r2SCAN+rVV10 predicts that MoSnTe$_{4}$ [#10] has an enthalpy of formation of -0.10 eV atom⁻¹. DFT (PBEsol) gives CSi$_{2}$ [#8] an atomic volume of 13.3 Å^3/atom. HSEsol gives Ti$_{2}$HfPb$_{3}$O$_{9}$ [#123] a computed lowest direct band-gap energy E$_{dir}$ of 2.896 eV. PBE+D3(BJ) gives antimony telluride [#166] (at p = 1 GPa) a unit-cell parameter a of 4.247 Å, a c of 29.54 Å, a mass density of 6.763 g/cm³, an avg. NN distance r$_{NN}$ of 3.023 Å, a minimum distance from Te to its nearest neighbors of 2.995 Å and a longest Te–X distance (X = first-shell neighbor) of 3.133 Å. When Sb2Te3 (hexagonal, R-3m) at ambient pressure is measured, a = 4.25, c = 30.48 Å. When Sb2Te3 (tellurantimony, R-3m) at ambient pressure is measured, the density is 6.511 g/cm³ (calculated from cell, X-ray). DFT (PBE) predicts that Zn4Te3O [P-43m] has a computed energy gap of 0.00 eV. DFT (r2SCAN) predicts that lithium ditungstate [#2] ((001) plane strained biaxially by -2%) (remark: doubtful) has a hole eff. mass (directional harmonic avg.) of 3.648 m_e. hybrid DFT (HSE06) predicts that brucite MgH2O2 [P-3m1] has a computed energy gap of 6.39 eV. GLLB-SC gives an atomically thin sheet of mercuric chloride an electron effective mass m* of 0.76 m_e. rev-vdW-DF2 gives ordered GeS$_{0.5}$Se$_{0.5}$ [#31] a longest Ge–X distance (X = first-shell neighbor) of 2.602 Å. PBE+D3(BJ) gives ordered In$_{0.75}$Ga$_{0.25}$Se [#156] (+1% [11$\bar{2}$0] uniaxial strain) a unit-cell parameter a of 3.965 Å, a c of 16.56 Å, a mass density of 5.345 g/cm³, an avg. NN distance r$_{NN}$ of 2.616 Å, a minimum distance from In to its nearest neighbors of 2.628 Å and a longest In–X distance (X = first-shell neighbor) of 2.790 Å. DFT (PBE) predicts that body-centered cubic molybdenum has a C44 of 99.84 GPa, a Voigt-Reuss-Hill Poisson ratio ν$_{VRH}$ of 0.304, a v$_{L}$ (polycrystal) of 6.437 km/s, a transverse acoustic velocity v$_{T}$ in polycrystalline form of 3.413 km/s and a Θ$_{D}$ (elastic) of 452.5 K. Experiment gives it a C44 of 109.2 GPa (bcc, 298 K), a Poisson's ratio of 0.32 (bcc, 298 K), a longitudinal speed of sound of 6.44 km/s (polycrystal), a transverse speed of sound of 3.35 km/s (polycrystal, 295 K) and a Debye temperature of 380 K (bcc, 298 K). PET-OMat-S (machine-learned potential) predicts that L12 Cu$_{3}$Pd [#221] ((001) plane strained biaxially by -2%) has a strain energy per atom of 5.357 meV atom⁻¹ and a mean in-plane stress (negative in compression) of -3.524 GPa. HSE06@PBE gives ordered Mg$_{0.5}$Zn$_{0.5}$O [#123] (-3% [110] uniaxial strain) a computed lowest direct band-gap energy E$_{dir}$ of 4.604 eV. Measurements on Mg0.5Zn0.5O (alloy, P63mc) find a band gap of 4.5 eV (film). DFT (PBEsol) predicts that cobalt tantalate [#136] (+1.5% [100] uniaxial strain, lateral dimensions fixed) has a computed energy gap of 0.19 eV. In experiments on CoTa2O6 (P42/mnm), the optical gap is 3.22 eV (taking the gap as direct, at an unstated temperature, by diffuse reflectance, on a powder). MACE-MPA-0 (machine-learned potential) predicts that Ti$_{2}$Si$_{3}$C$_{5}$ [#160] ((0001) plane strained biaxially by +1.5%) has an atomic volume of 11.9 Å^3/atom. GW (G₀W₀@PBE) gives ordered Sc$_{0.5}$Ga$_{0.5}$N [#166] (+1% biaxial strain parallel to (10$\bar{1}$0), zero out-of-plane strain) a computed lowest direct band-gap energy E$_{dir}$ of 3.519 eV. PET-OMat-S (machine-learned potential) predicts that high quartz (silica) ((0001) plane strained biaxially by +1.5%) has a softest optical mode frequency at q = 0 (negative if unstable) of -69.21 cm-1. DFT (r2SCAN) predicts that CuAlMo2S8 [P2] has an enthalpy of formation of -0.49 eV atom⁻¹. DFT (r2SCAN) gives double perovskite TiCa$_{2}$SiO$_{6}$ ((001) plane strained biaxially by +4.5%) a strain energy per atom of 47.43 meV atom⁻¹ and a mean in-plane stress (negative in compression) of 15.31 GPa. DFT (PBE) gives TaAg$_{3}$Sb$_{2}$O$_{9}$ [#164] (constrained to the Na$_{3}$TaSb$_{2}$O$_{9}$ lattice) a computed lowest direct band-gap energy E$_{dir}$ of 0.303 eV. hybrid DFT (HSE06) gives an atomically thin sheet of nickel bromide (constrained to the NiCl$_{2}$ lattice) a largest atomic spin magnetic moment of 1.568 μB. DFT (r2SCAN) gives CSi7 [Cm] (+1.5% biaxial strain in the (001) plane) a near-Fermi-level density of states (DOS, window half-width ≈ 0.2 eV) of 0.035 states/eV per atom, a strain energy per atom of 5.491 meV atom⁻¹ and a mean in-plane stress (negative in compression) of 3.316 GPa. WC gives SnCdCa [#189] (remark: doubtful: it includes the strain energy of another functional's geometry) an enthalpy of formation of -0.56 eV atom⁻¹. DFT (PBE) predicts that magnesium silicon nitride [#156] (+1.5% biaxial strain parallel to (0001), zero out-of-plane strain) has a softest optical mode frequency at q = 0 (negative if unstable) of 212.7 cm-1, an average ε$_{∞}$ of 4.861 and a zero-frequency electronic refractive index (directional average) of 2.205. DFT (PBE) predicts that BiSn$_{2}$ScO$_{6}$ [#44] ((001) plane strained biaxially by -1.5%) has a unit-cell parameter a of 5.893 Å, a cell length b of 8.146 Å, a c of 6.370 Å, a mass density of 6.379 g/cm³, an avg. NN distance r$_{NN}$ of 2.079 Å and a minimum distance from O to its nearest neighbors of 1.963 Å. PBE+D3(BJ) predicts that TaHfS3Te [P3m1] (P = 0.5 GPa) has a near-Fermi-level density of states (DOS, window half-width ≈ 0.2 eV) of 0.504 states/eV per atom. PBE+D3(BJ) gives MoReS2Te2 [P-6m2] an atomic volume of 19.7 Å^3/atom. PET-OMAD-S (machine-learned potential) gives Zn5S4Te [I-4m2] (+0.5% biaxial strain in the (001) plane) an atomic volume of 20.9 Å^3/atom. PET-OMat-S (machine-learned potential) predicts that AlInAsSb [#25] (remark: without LO-TO splitting) has a top zone-centre optical mode of 313 cm-1. DFT (PBE) gives cubic Laves phase lanthanum dialuminide [#227] an enthalpy of formation of -0.50 eV atom⁻¹. In experiments on it, the formation enthalpy is -150.7 kJ/mol. DFT (LDA) predicts that Ga4TeSeS2 [P3m1] (remark: without LO-TO splitting) has a top zone-centre optical mode of 339 cm-1. DFT (PBEsol) gives HfZrTiN3 [P3m1] (+1.6% uniaxial strain along [11-20]) a near-Fermi-level density of states (DOS, window half-width ≈ 0.2 eV) of 0.343 states/eV per atom, a strain energy per atom of 3.145 meV atom⁻¹ and a uniaxial stress (tension positive) of 5.989 GPa.